We ran r2SCAN meta-GGA on a H<sub>i</sub>[0] center in TaNbP<sub>2</sub> in #8 (supercell of 36 atoms) and found that its maximum displacement of a host atom from its unrelaxed position is 0.037 angstrom. We ran PBE+D3(BJ) on a Vac<sub>S</sub>[0] center (next to 2 Bi) in BiSb<sub>3</sub>S<sub>3</sub>Te<sub>3</sub> in #8 (supercell of 30 atoms) and found that its average outward displacement of the defect's nearest neighbors is -0.135 angstrom and its maximum displacement of a host atom from its unrelaxed position is 0.145 angstrom. We ran DFT (PBEsol) on HfZr3Si4Se2S2 in I4mm and found that its largest normal-mode wavenumber at the simulation cell's Brillouin-zone center is 407.0 1/cm and its ΔH<sub>mix</sub> relative to Zr<sub>2</sub>Si<sub>2</sub>SeS (P4mm) and Hf<sub>2</sub>Si<sub>2</sub>SeS (P4mm) is 0.238 meV/atom. We ran DFT-LDA on a H<sub>i</sub>[0] center in Zr<sub>2</sub>Fe in #140 (supercell of 24 atoms) and found that its electronic density of states near the Fermi level (within about 0.4 eV) is 1.091 states/eV per atom. When an As<sub>Se</sub> center in SnSSe in #186 (biaxially strained by +0.75% in the ordered crystal's own (0001) plane, 1 out of 8) is calculated with DFT-LDA (remark: doubtful: it includes the strain energy of another functional's geometry), the substitutional energy is 1.66 eV. When a Se<sub>Sb</sub>[0] center (next to 3 Se and 3 Te) in a sheet of BiSb<sub>3</sub>Se<sub>3</sub>Te<sub>3</sub> (supercell of 20 atoms) is calculated with PBEsol+D3(BJ), the computed widest gap in the density of states around E<sub>F</sub> is 0.390 eV and the computed ε(lowest unoccupied) − ε(highest occupied) is 0.000 eV. When Au<sub>2</sub>AgSn<sub>3</sub> in #187 is calculated with DFT-LDA, the electronic density of states near the Fermi level (within about 0.4 eV) is 0.350 states/eV per atom. When the (1 1 0) surface plane of TaNbTc<sub>2</sub> in #225 (film 4.5 angstroms in thickness) is calculated with DFT (PBEsol), the work function is 4.75 eV. When cubic perovskite strontium titanium oxide is calculated with rigid-ion Morse (force field), the V/N is 12.1 Å³ per atom. In the lab, it shows a volume of 11.85 Å³/atom (diffraction). We ran DFT (PBEsol) on brookite (titania) and found that its unit-cell edge length a is 5.115 angstrom, its b-axis lattice constant is 9.159 angstrom, its unit-cell edge length c is 5.433 angstrom, its density ρ is 4.169 g/cm3, its ⟨d<sub>NN</sub>⟩ is 1.874 angstrom and its minimum interatomic distance is 1.855 angstrom. Experiment gives TiO2 (Pbca) a = 9.19 Å (oP24, on the paper's own axes) and a density of 4.11 g/cm³ (brookite). When the (1 1 0) surface plane of GaAlN<sub>2</sub> in #123 (film 8.3 angstroms in thickness) is calculated with DFT (PBE), the E<sub>vac</sub> − E<sub>VBM</sub> is 4.31 eV. We ran DFT (PBEsol) on YTiO<sub>3</sub> in #161 (remark: doubtful: it includes the strain energy of another functional's geometry) and found that its ΔH<sub>mix</sub> relative to Y<sub>2</sub>O<sub>3</sub> (R-3c) and Ti<sub>2</sub>O<sub>3</sub> (R-3c) is 32.84 meV/atom. We ran DFT (PBE) on NiAs-type AlAs in P63/mmc and found that its electronic density of states near the Fermi level (within about 0.4 eV) is 0.212 states/eV per atom. We ran HSE06 hybrid DFT on a sheet of α-titanium(III) chloride in #148 (number of layers: 2) (remark: doubtful: this k-mesh is coarse for a metal) and found that its electron affinity is 4.34 eV. When a Vac<sub>Hf</sub>[0] center (next to 2 C and 4 N) in Hf<sub>4</sub>CN<sub>3</sub> in #221 (supercell size: 32 atoms, reference: pure elements) is calculated with r2SCAN meta-GGA (remark: doubtful), the E<sub>form</sub> is 3.45 eV. We ran HSE06@PBE on the (11-20) surface plane of α-NaFeO2-type SrHfN<sub>2</sub> in #166 (film 4.9 angstroms in thickness) and found that its electron affinity is 2.11 eV. We ran MACE-MPA-0+D3(BJ) (machine-learned potential) on a sheet of Hf<sub>2</sub>SnS<sub>5</sub>O and found that its mixing enthalpy ΔH<sub>mix</sub> with respect to Hf<sub>2</sub>SnS<sub>6</sub> and Hf<sub>2</sub>SnO<sub>6</sub> in the same 2D structure is 61.51 meV/atom. When Sb<sub>4</sub>SeTe<sub>5</sub> in #12 is calculated with DFT (PBE), the minimum interatomic distance is 3.004 angstrom. When the (1 0 0) surface plane of LaPd<sub>2</sub>Ge<sub>2</sub> in #139 (film 6.5 angstroms in thickness) is calculated with PET-OMat-S (machine-learned potential), the surface energy is 1.02 J m-2. When the (0 1 0) surface plane of NbW<sub>2</sub>SiGe<sub>5</sub> in #8 (film 4.7 angstroms in thickness) is calculated with DFT (PBE), the work function is 4.45 eV. We ran PBE+D3(BJ) on the (11-20) surface of GaAlP2 in P3m1 (3.8 Å film) and found that its E<sub>vac</sub> − E<sub>VBM</sub> is 5.86 eV. When Sr<sub>2</sub>Pd<sub>4</sub>BiAsP<sub>2</sub> in #38 is calculated with DFT (PBEsol), the V/N is 19.8 Å³ per atom. When B<sub>8</sub>P<sub>3</sub>N<sub>5</sub> in #8 is calculated with SevenNet-l3i5 (machine-learned potential) (remark: doubtful: it relaxed to a cell whose proportions differ from the given one's by over 8%), the V/N is 8.1 Å³ per atom. When the (0001) surface of Fe3Co2 in R-3m (4.1 Å film) is calculated with DFT-LDA, the work function is 4.22 eV.